Computed values

* Hf2CSb (P6_3/mmc), neutral Hf on the Sb site (Hf_Sb), 32-atom cell: DFT-HSE06 DOS near EF (about ±0.4 eV) 0.436 states/eV per atom
* Hf4TiV2N7 (hafnium titanium vanadium nitride) (R3m), Zr dopant on a Hf site (Zr_Hf) (site 4 of 4), 25% Zr: AM05 (remark: not the ground state; doubtful) DOS near EF (about ±0.4 eV) 0.482 states/eV per atom
* W7Ni6 (R-3m): DFT-r2SCAN DOS near EF (about ±0.4 eV) 0.919 states/eV per atom
* TaNb2MoS8 (tantalum niobium molybdenum sulfide) (Cm), neutral Ta on the Nb site (Ta_Nb) (site 2 of 2), 24-atom cell: rVV10 DOS near EF (about ±0.4 eV) 0.597 states/eV per atom
* NbTi5C2N4 (P3m1), neutral N vacancy defect (Vac_N) (site 1 of 4), 48-atom cell: DFT-HSE06 DOS near EF (about ±0.4 eV) 0.271 states/eV per atom
* Cs2ZnF5 (cesium zinc fluoride) (P4/mmm): DFT-PBEsol (remark: doubtful: the average over energy may be far from the value at the Fermi level itself, and can even change the other way) DOS near EF (about ±0.4 eV) 0.586 states/eV per atom
* Hf2TaSe6 (hafnium tantalum selenide), free-standing 2D crystal: DFT-HSE06 (remark: doubtful) DOS near EF (about ±0.4 eV) 0.306 states/eV per atom
* rock-salt ScS (Fm-3m): DFT-r2SCAN DOS near EF (about ±0.4 eV) 0.522 states/eV per atom
* SrMg4In8 intermetallic (C2/m), neutral In on the Mg site (In_Mg), 26-atom cell: DFT-PBEsol DOS near EF (about ±0.4 eV) 0.430 states/eV per atom
* MnTe2 (Pa-3): DFT-PBEsol DOS near EF (about ±0.4 eV) 0.891 states/eV per atom, spin polarization P close to the Fermi level -74.02 %, largest on-site spin moment 1.223 Bohr magnetons; vs observed: ordered moment 4.28 μB (for Mn, at 4 K)
* Ti2NbTa2C5 (R-3m): DFT-PBEsol DOS near EF (about ±0.4 eV) 0.296 states/eV per atom
* Pd2AsSe (P2_1/c): v2-sregTM DOS near EF (about ±0.4 eV) 0.481 states/eV per atom
* SrMgAuAg intermetallic (R3m), Hf dopant on a Sr site (Hf_Sr), 1 in 13: r²SCAN+SOC DOS near EF (about ±0.4 eV) 0.445 states/eV per atom
* Y2Pd5Ge2 (P4/mmm): r²SCAN+SOC DOS near EF (about ±0.4 eV) 0.352 states/eV per atom
* TaNb4VC3 (P1): TM DOS near EF (about ±0.4 eV) 0.457 states/eV per atom
* Mg5Sc3 intermetallic (Cmmm), neutral Sc vacancy defect (Vac_Sc) (14-fold site), 32-atom cell: DFT (LDA) DOS near EF (about ±0.4 eV) 0.880 states/eV per atom
* Ag7AuGa2Sb (silver gold gallium antimonide) (Cm): DFT-HSE06 DOS near EF (about ±0.4 eV) 0.262 states/eV per atom
* CaYPd4In2 intermetallic (P-6m2): DFT-r2SCAN DOS near EF (about ±0.4 eV) 0.473 states/eV per atom
* CaPtP (calcium platinum phosphide) (P2_13), neutral N in an interstitial position (N_i), 24-atom cell: BLYP DOS near EF (about ±0.4 eV) 0.364 states/eV per atom
* SrIr5Zn7 intermetallic (C2), Ga dopant on a Zn site (Ga_Zn) (next to 4 Ir and 6 Zn), 1 in 14: HISS DOS near EF (about ±0.4 eV) 0.345 states/eV per atom
* SnGe7 (tin germanide) (Imm2): HISS DOS near EF (about ±0.4 eV) 0.019 states/eV per atom
* Ta2CoAl3 intermetallic (R-3m): AM05 DOS near EF (about ±0.4 eV) 0.758 states/eV per atom
* CuAl4 intermetallic (I4/mmm), Ge dopant on an Al site (Ge_Al) (next to 8 Al and 4 Cu), 5% Ge: DFT-r2SCAN DOS near EF (about ±0.4 eV) 0.309 states/eV per atom
* CrPd5Te (chromium palladium telluride) (P4/mmm): TASK (remark: not the ground state) DOS near EF (about ±0.4 eV) 0.711 states/eV per atom, spin polarization P close to the Fermi level 58.49 %, largest on-site spin moment 3.913 Bohr magnetons
* Cu3Sc3SiGe2 (P31m): DFT (LDA) DOS near EF (about ±0.4 eV) 0.251 states/eV per atom
* W5V2C2N5 (P3m1), Mo dopant on a W site (Mo_W) (site 4 of 5), 6.67% Mo: DFT-HSE06 DOS near EF (about ±0.4 eV) 0.258 states/eV per atom
* hcp Ag: DFT (LDA) DOS near EF (about ±0.4 eV) 0.287 states/eV per atom
* Hf4C2SbTe (P-6m2), Mo dopant on a Sb site (Mo_Sb), 1 in 4: DFT-HSE06 DOS near EF (about ±0.4 eV) 0.251 states/eV per atom
* AuIn2 (Fm-3m), Ge substituting for Au, 1 in 8: r²SCAN+D3(BJ)-ATM DOS near EF (about ±0.4 eV) 0.325 states/eV per atom
* SrScAs (strontium scandium arsenide) (P4/nmm), neutral Sc on the As site (Sc_As), 48-atom cell: HISS DOS near EF (about ±0.4 eV) 0.546 states/eV per atom
* Hf9TiIn2 intermetallic (P4/mmm): DFT-r2SCAN DOS near EF (about ±0.4 eV) 0.987 states/eV per atom
* AuCu2GaTe4 (Amm2): HISS DOS near EF (about ±0.4 eV) 0.328 states/eV per atom